Simulation summary

Calculations on TiZnSb (P4/nmm, tetragonal) with r2SCAN+SOC yield a density of electronic states g(E) within roughly 0.2 eV on either side of the Fermi level of 0.855 states/eV per atom.
In the lab, TaCo2Al (Fm-3m) shows an ordered moment of 0.75 μB (for Co). Calculations on L21 TaCo2Al with r2SCAN+SOC yield a density of electronic states g(E) within roughly 0.2 eV on either side of the Fermi level of 0.211 states/eV per atom, a maximum site-projected spin moment of 1.161 μ_B and a maximum absolute local orbital moment of 0.046 μ_B.
With r2SCAN+D3(BJ), we obtain for TaRh2Cu (Fm-3m, cubic) a density of electronic states g(E) within roughly 0.2 eV on either side of the Fermi level of 0.234 states/eV per atom and a mean Fermi speed of 4.922 10⁵ m/s.
With HSE12s, we obtain for ZrIr2Zn (P4/mmm) (+0.75% biaxial strain in the (110) plane) a density of electronic states g(E) within roughly 0.2 eV on either side of the Fermi level of 0.168 states/eV per atom, a mean Fermi speed of 5.571 10⁵ m/s, an energy difference ΔE with respect to the unstrained lattice of 2.361 meV atom⁻¹ and a mean in-plane normal stress in the tension-positive convention of 3.077 GPa.